Simulation summary

Crystal	Symmetry	Case	measured	Method	Result
thallium gallium disulfide	P6̄m2, No. 187	-	TlGaS2 (C2/c): density 5.72 g/cm³ (single crystal, 293 K)	PBE+D3(BJ)	crystallographic density Dx 5.722 g/cm^3; average nearest-neighbor distance 2.484 Å; cell length a 3.779 Å; unit-cell parameter c 15.87 Å; mean Tl-site bond distance (CN = 4) 2.637 Å
AlGa₂BP₄	Pm, No. 6	-	-	GFN1-xTB (tight binding)	average volume per atom 19.5 Å^3/atom
Hf₄C₃Si	P6₃/mmc, No. 194	-	-	PET-MAD-S 1.6 (machine-learned potential)	average volume per atom 14.0 Å^3/atom
manganese arsenide	P6₃/mmc, No. 194	-	MnAs (Pnma): volume 16.73 Å³/atom (diffraction)	GGA-PBEsol	average volume per atom 14.8 Å^3/atom
AlGa₂P₃	P3m1, No. 156	-1.2% (0001) biaxial strain	-	GFN1-xTB (tight binding)	energy difference ΔE with respect to the unstrained lattice 3.073 meV atom⁻¹; mean in-plane stress (negative in compression) -1.896 GPa
cobalt chloride	C2/m, No. 12	-	-	optB86b-vdW	magnetic moment 0.00 μB/atom
AlGaIn₂S₆	P6̄m2, No. 187	-	-	GGA-PBEsol	lowest optical-branch frequency at the BZ center (negative for an imaginary mode) -122.7 cm-1
Ag₂I₃	R3̄c, No. 167	pressurized to 8 GPa	-	GGA-PBE	cell length a 6.857 Å; unit-cell parameter c 19.96 Å; crystallographic density Dx 7.311 g/cm^3; average nearest-neighbor distance 2.869 Å; min. Ag–1NN distance 2.869 Å; maximum first-shell Ag–neighbour separation r_max 2.871 Å